VPtSSe₃ (#6) | PBE+D3(BJ) | max. atomic spin moment m_s: 1.083 μ_B
rhombohedral barium titanium oxide | PBEsol | lattice parameter a: 5.635 angstrom | unit-cell edge length c: 6.923 angstrom | ρ_calc: 6.102 g/cm³ | mean nearest-neighbor separation: 2.063 angstrom | average distance from Ba to its 12 nearest neighbors: 2.822 angstrom [experiment: a = 5.654, c = 6.954 Å (diffraction); BaTiO3 (phase II): density = 6.02 g/cm³ (calculated density, as from X-ray cell)]
Cd2SeS (Pmn21) | AM05 | E_f: -0.59 eV atom⁻¹
VMoS₄ (#2) | vdW-DF | density of states within about 0.4 eV of the Fermi energy: 0.598 states/eV per atom
FeB-type titanium monosilicide, (100) face, 16.3 Å film | PBE | surface energy: 2.34 J m⁻²
RuPt (P-6m2) | LDA (VWN) | density of states within about 0.2 eV of the Fermi energy: 1.383 states/eV per atom | ⟨v_F⟩: 3.597 10⁵ m/s
TaWN₂ (#156), (112̄0) face, 7.6 Å film | PBEsol | vacuum work function: 3.94 eV
SrAl₂Si₂ (#164), (101̄1) face, 9.7 Å film | PBEsol | surface energy: 0.65 J m⁻²
diamond cubic Si (Fd-3m), (001) surface, 6.8 Å film, hydrogen-capped | HSE06@PBE | VBM depth below vacuum: 5.71 eV
TiRu2Al (P4/mmm), neutral Ru-on-Al antisite, 32-atom cell, from the pure elements | r2SCAN | E_form: 2.67 eV
Ca₂Ti₂MnO₈ (#12), neutral interstitial fluorine, 26-atom cell, from the pure elements | PBEsol | E_form: -0.56 eV
Ni6CuAgAl8 (Cmmm) | r2SCAN (remark: doubtful: it includes the strain energy of another functional's geometry) | energy relative to the composition-weighted average of Ni₃AgAl₄ and Ni₃CuAl₄ in their Cmmm forms: 7.789 meV per atom
C11b Ti₂Pd, (110) face, 11.0 Å film | PBE | mean nearest-neighbor separation: 2.699 angstrom | vertical distance between the film's topmost and bottommost nuclei: 8.804 angstrom | shortest interatomic distance: 2.670 angstrom
B2 ScAg (Pm-3m), (110) surface, 14.4 Å film | LDA | density of states within about 0.2 eV of the Fermi energy: 1.049 states/eV per atom
beta-anhydrous magnesium chloride | MACE-MPA-0+D3(BJ) (machine-learned potential) | average volume per atom: 22.2 Å³/atom [experiment: volume = 22.68 Å³/atom (diffraction)]
SnGeSiN₄ (#6), gallium replacing tin (site 1 of 2), 1 in 4 | PBEsol+D3(BJ) (remark: doubtful) | total magnetic moment per cell: 0.169 μ_B | max. atomic spin moment m_s: 0.058 μ_B
Zn₆SSe₄Te (#156), neutral zinc self-interstitial, 36-atom cell, from the pure elements | SevenNet-l3i5+D3(BJ) (machine-learned potential) | E_form: 1.23 eV
In₂Ga₂SSe₃ (#156), arsenic replacing sulfur, 1 in 4 | revPBE+D3 | calculated widest band gap in the vicinity of the Fermi level: 0.220 eV | calculated gap between the highest occupied and lowest unoccupied levels: 0.000 eV
AgCuSnSe₃ (#8) | PBE | calculated VBM–CBM gap: 0.00 eV
ordered Ga₀.₅Al₀.₅P (#115), silicon replacing gallium, 1 in 8 | LDA (remark: doubtful: it includes the strain energy of another functional's geometry) | ΔE_sub: 1.18 eV
ZrSnSe₄ (#12) | PBE+D3(BJ) | average volume per atom: 25.2 Å³/atom
LiCdC₁₂ (#191), lead replacing cadmium, 1 in 4 | vdW-DF-cx (remark: doubtful: it includes the strain energy of another functional's geometry) | ΔE_sub: 1.06 eV
TiWAl₄ (#119), hafnium replacing titanium, 1 in 4 | PBE | density of states within about 0.4 eV of the Fermi energy: 0.592 states/eV per atom
TiSnTe₄ (#74), (110) face, 5.7 Å film | PBE | vacuum work function: 4.87 eV
ordered Ga₀.₂₅Al₀.₇₅Sb (#160), (112̄0) face, 4.4 Å film | LDA | calculated minimum direct band gap: 1.463 eV
Au₄Ag, (001) surface slab, about 7 Å thick ({110} on the underlying cubic axes), with Ni for the outermost Au | PBE | net spin moment: 0.19 μB/atom
cubic YSn₃ | r2SCAN | E_f: -0.41 eV atom⁻¹ [experiment: formation enthalpy = -0.5421 eV/atom (calorimetry)]
pyrite-type iridium(IV) selenide | PBEsol | E_f: -0.29 eV atom⁻¹
δ′-Ti2N (I41/amd), (110) surface, 7.3 Å film | PBEsol | density of states within about 0.2 eV of the Fermi energy: 0.889 states/eV per atom
massicot (plumbous oxide) | r2SCAN | effective mass of electrons: 0.34 m_e
ScInN2 (R-3m), (11-20) surface, 6.5 Å film | PBE | VBM depth below vacuum: 4.32 eV
MgZrTiO₅ (#38) | SevenNet-0 (machine-learned potential) | incompressibility: 145 GPa